- infinite-layer CaCuO$_{2}$: r2SCAN lattice constant a 3.833 Å, unit-cell parameter c 3.164 Å; vs lab value: a = 3.85, c = 3.16 Å (tetragonal)
- (001)-oriented Mn6 Mo1 Ti5 surface in No. 71, 18.7 Å thick layer: PET-OMat-S (machine-learned potential) E$_{surf}$ 2.24 J/m^2
- (100)-oriented Cd2 S2 Te1 Zn1 surface in No. 44, 8.3 Å thick layer: LDA theoretical energy band gap 1.34 eV
- RaMn2O3 in C2/m, neutral Mn vacancy, 36-atom cell: r2SCAN+rVV10 total magnetization of the cell 3 μB, highest spin moment of any atom 4.168 μB
- Sc2S in P63mc: r2SCAN lattice constant a 3.539 Å, unit-cell parameter c 11.45 Å
- RuRh2NiAl4 in P4mm, neutral Rh vacancy (8-fold site), 32-atom cell, from the pure elements: HSE06 (remark: doubtful: it includes the strain energy of another functional's geometry) formation energy E$_{f}$ 3.08 eV
- Al1 N3 Y2 in No. 12: HSE06 cell volume per atom 12.7 Å³ per atom
- (001)-oriented N5 Zr4 surface in No. 12, 13.6 Å thick layer: PBEsol E$_{surf}$ 1.39 J/m^2
- NaFeO6I in P312, (11-20) surface, 5.0 Å film: PBEsol E$_{vac}$ − E$_{VBM}$ 6.30 eV
- Al8 Fe4 U1 in No. 12: r2SCAN density of states within about 0.4 eV of the Fermi energy 0.608 states/eV per atom, near-E$_{F}$ spin polarization -12.30 %, highest spin moment of any atom 1.939 μB; vs lab value: Al8 Fe4 U1 (I4/mmm): ordered moment = 1.08 μB (single crystal, for Fe, 4.2 K, single-crystal neutron diffraction)
- Pt1 Se6 V2 in No. 12, neutral vanadium interstitial, supercell size: 27 atoms: HSE06+D3(BJ) density of states within about 0.4 eV of the Fermi energy 0.171 states/eV per atom, near-E$_{F}$ spin polarization 45.20 %, total magnetization of the cell 11.38 μB, highest spin moment of any atom 1.896 μB
- Nb1 Si3 Ta3 in No. 63: PBEsol heat of formation -0.39 eV per atom
- F1 Hf1 S2 Tl1 in No. 11: r2SCAN+SOC (remark: doubtful) electron band mass 0.81 m_0
- FeCoAu4 in Pm: HSE06 density of states within about 0.4 eV of the Fermi energy 0.306 states/eV per atom, near-E$_{F}$ spin polarization -27.59 %, highest spin moment of any atom 3.469 μB
- Ta5 W3 in No. 155: PET-MAD-S 1.6 (machine-learned potential) compression modulus 191 GPa
- As1 Au1 La1 in No. 194, silver-on-gold substitution, 1 out of 8: r2SCAN+D3(BJ)+SOC density of states within about 0.4 eV of the Fermi energy 0.612 states/eV per atom